DFT results

Within the Bethe-Salpeter equation (on r²SCAN's bands), Be4Si11H21 (P-1) (gap: HSE06) is found to have a Bethe-Salpeter binding energy E<sub>b</sub> of the first singlet exciton of 0.635 eV, a splitting between the lowest singlet and the lowest bright exciton of 43 meV, an energy of the first non-dark singlet exciton relative to the lowest singlet of 43 meV, a first bright exciton's total oscillator strength of 2.24 per nm³, a f<sub>osc</sub> (first bright exciton, optimal polarization) of 6.7 per nm³ and a singlet–triplet exchange splitting of the lowest exciton of 139.1 meV.

Al<sub>2</sub>GeTe (#122) (temperature: 300) was studied in Boltzmann equation in PET-MAD, on a structure that the potential relaxed and DFT didn't, where its proportion of lattice thermal conductivity due to interband phonon tunnelling at room temperature (Boltzmann transport, machine-learned interatomic potential) equals 0.60 %, its fractional four-phonon scattering rate Γ<sub>4</sub>/Γ<sub>tot</sub> of heat-carrying phonons at room temperature from the Boltzmann transport equation (BTE) using an ML interatomic potential equals 9.2 %, its thermal-conductivity-weighted median phonon mean free path at room temperature from the BTE with a machine-learning interatomic potential equals 390.2 nm, its κ<sub>lat</sub> (a axis, 300 K, MLIP-BTE) equals 26.81 W/(m·K), its bb component of the lattice thermal conductivity tensor at room temperature (BTE with MLIP force constants) equals 26.81 W/(m·K) and its κ<sub>L</sub> along c at room temperature (MLIP-BTE) equals 24.81 W/(m·K).

Within r²SCAN+U, VWO<sub>4</sub> (#109) is found to have an atomic volume of 10.9 Å³ per atom.

Within r²SCAN+rVV10, CdTe<sub>2</sub> (#205) is found to have a net spin moment of 0.00 μ_B/atom.

Within r²SCAN, for the best-conducting or the mean polarisation, Ti<sub>4</sub>CN<sub>3</sub> (#166) (remark: above a zero of ε1 at 2.12 eV that is too damped to count) is found to have an energy ħω_pl of the lowest plasma resonance (highest-conductivity or mean polarisation) of 12.52 eV.

Within r²SCAN+U, Ni2 O6 Pd1 Pt1 (R3) is found to have an atomic volume of 10.4 Å³ per atom.

Within r²SCAN+rVV10, Zn<sub>3</sub>InPS<sub>3</sub> (#160) is found to have a net spin moment of 0.00 μ_B/atom.

KSnSb (#156) (temperature: 600, bands: hse06, carriers: electrons, doping: 19) was studied in strained cells' stresses (r²SCAN), where its P-wave modulus M as provided to AMSET equals 42 GPa.

Pb<sub>9</sub>Mn<sub>3</sub>O<sub>16</sub> (#118) was studied in DFT-r2SCAN, where its net spin moment equals 0.00 μ_B/atom.

Within r²SCAN+rVV10, Cd3ZnSe4 (P-43m) (temperature: 300) is found to have a κ<sub>L</sub>,c(300 K) from DFT (r2SCAN) + phonon BTE of 4.86 W/(m·K).

Within DFT-r2SCAN, AlB2 (P6/mmm) is found to have a fraction of the positive contribution to thermal expansion canceled by modes with negative Grüneisen parameters at room temperature (r2SCAN) of 0.00 % and an orientationally averaged coefficient of linear thermal expansion α<sub>L</sub> at room temperature from fully quasiharmonic r²SCAN calculations of 10.8 10⁻⁶/K.

Within r²SCAN+rVV10, Ni2TeS3 (P-3m1) is found to have a net spin moment of 0.00 μ_B/atom.

Ba2SnSbO6 (R3m) was studied in r²SCAN+rVV10, where its ⟨σ<sub>abs</sub>⟩/V over the 400–700 nm band for a small sphere in H₂O equals 13.3 μm² per μm³.

the (100) cubic SrNbO<sub>3</sub> surface was studied in DFT-r2SCAN, where its E<sub>surf</sub> equals 1.31 J/m^2.

Within DFT-r2SCAN, the (110) surface of TaVIr2Ge2 (I-42d) is found to have an E<sub>surf</sub> of 2.47 J/m^2.

W5PtC4 (P-6m2) was studied in DFT-r2SCAN, where its net spin moment equals 0.00 μ_B/atom.

Ba<sub>5</sub>Ta<sub>4</sub>O<sub>15</sub> (#164) was studied in DFT-r2SCAN, where its enthalpy of formation equals -3.31 eV atom⁻¹.

K<sub>4</sub>Pd<sub>2</sub>TeSe<sub>2</sub>S (#25) was studied in DFT-HSE06, where its theoretical band-gap energy equals 1.36 eV.

InSe<sub>2</sub> (#12) was studied in DFT-r2SCAN, where its r2SCAN high-frequency relative permittivity equals 9.26.

Within DFT-r2SCAN, Ta<sub>9</sub>Mo<sub>2</sub>Tc<sub>9</sub> (#47) is found to have a net spin moment of 0.00 μ_B/atom.

the (111) Mg<sub>6</sub>CBi<sub>2</sub> surface (#225) was studied in DFT-r2SCAN, where its work function Φ equals 3.59 eV.

Within DFT-r2SCAN, the (130) surface of Sr2PtSb2 (Cmc21) is found to have an E<sub>surf</sub> of 0.64 J/m^2.

Experimentally, SnSe (Pnma) has an electronic permittivity of 16 (single crystal, along c, 295 K, far-infrared reflectance). β-stannous selenide was studied in HSE06, on the structure from rev-vdW-DF2, where its optical dielectric constant ε<sub>∞</sub> calculated with HSE06 equals 20.71.

Na<sub>2</sub>NiO<sub>2</sub> (#36) was studied in r²SCAN+U, where its G equals 32 GPa and its Young's modulus E equals 84 GPa.

BaAg<sub>4</sub>Cd (#191) was studied in DFT-PBEsol, where its enthalpy of formation equals -0.11 eV atom⁻¹.

The (110) surface of MgSi5P2 (P-4m2) was studied in r²SCAN+rVV10, where its valence band maximum below the vacuum level equals 4.92 eV.

Within DFT-r2SCAN, SrZn<sub>2</sub>(AsO<sub>4</sub>)<sub>2</sub> (#14) is found to have a G of 21 GPa and a Young's modulus E of 56 GPa.

B1 zirconium(IV) carbide (spin-orbit: if heavy) was studied in DFT-r2SCAN, where its 300 K resistivity of 8-nm-wide square nanowires from r2SCAN, corrected for spin-orbit interaction where applicable equals 46.4 uOhm cm.

Sn<sub>4</sub>O<sub>7</sub> (#84) was studied in r²SCANh, where its theoretical band-gap energy equals 1.18 eV.

Within Boltzmann equation in r²SCAN+rVV10, Cu2Be13Te14 (P2221) is found to have a mode-averaged phonon linewidth normalized by frequency at room temperature in r2SCAN with van der Waals corrections of 3.5 % and a BTE-calculated mean phonon thermal conductivity κ<sub>ph</sub> at room temperature using the r²SCAN functional of 2.97 W/(m·K).

the (01-15) BiScSe<sub>2</sub> surface (#166) was studied in r²SCAN+rVV10 (remark: perhaps lowered by a distortion), where its E<sub>surf</sub> equals 0.44 J/m^2.

Within DFT-HSE06, Ruddlesden–Popper Sr<sub>3</sub>Sn<sub>2</sub>O<sub>7</sub> (#36) is found to have a theoretical minimum vertical gap between the valence and conduction bands of 4.26 eV.